Computed values

Within PBEsol, LaTaN2O (110) (space group Fmmm, #69) (8.4 Å thick) is found to have an electron affinity (EA) of 3.6 eV.

A Ni-for-Ag substitution in AgIn3 (space group P63/mmc, #194) (site fraction 1/6) was studied in PW91, where its density of states within about 0.4 eV of the Fermi energy equals 0.425 states/eV per atom.

Br substituting for Se (site 4 of 7) in Hf4Se7Te (space group Pm) (1 in 14) was studied in PBE+D3(BJ), where its substitution energy E_sub equals -0.2 eV.

A sheet of WMoTe4 (space group Pmn21) (2 layers) was studied in r2SCAN+rVV10, where its electron work function equals 4.7 eV.

Experimentally, bulk Cu0.75Ni0.25 (alloy, Fm-3m) has a band gap of 0 eV (metallic, no gap). NiCu3 (110) (space group Pmmm, #47) (4.1 Å thick) was studied in PBEsol, where its computed energy gap equals 0.0 eV.

Within rSCAN, a Se-for-S substitution (next to 3 Ti) in TiSnS4 (space group P-3m1, #164) (site fraction 1/16) is found to have a computed largest eigenvalue gap in the neighborhood of the Fermi level of 0.541 eV and a computed HOMO-LUMO gap of 0.541 eV.

Experiment gives MoO2 (monoclinic distorted rutile, P21/c) a work function of 5.15 eV (VLEED). Within RPBE, the (001) surface of rutile MoO2 (space group P42/mnm) (4.7 Å film) is found to have an electron work function of 2.7 eV.

The (110) surface of Cs2GeF6 (space group Fm-3m) (6.5 Å film) was studied in PBE, where its avg. NN distance r_NN equals 2.114 Å, its height difference between the highest and lowest nuclei in the film equals 5.419 Å and its min. internuclear distance equals 1.824 Å.

Within HSE06, a (010) film of YScInN3 (about 7 Å thick (on the ordered crystal's own axes)) is found to have a computed minimum direct band gap of 2.496 eV.

In the lab, GeTe (R3m) shows an electron affinity of 4.2 eV (2e+20 carriers per cm³, from Al-Al2O3-GeTe junction, tunnelling). rhombohedral germanium telluride (11-20) (4.2 Å thick) was studied in LDA, where its electron affinity (EA) equals 4.4 eV.

An Al-for-Y substitution in ordered YSc0.5Ga0.5N2 (space group R-3m, #166) (site fraction 1/8) was studied in PBEsol, where its computed largest eigenvalue gap in the neighborhood of the Fermi level equals 0.693 eV and its computed HOMO-LUMO gap equals 0.693 eV.

The (001) surface of TiB (space group Pnma) (6.7 Å film) was studied in PBE, where its electron work function equals 3.7 eV.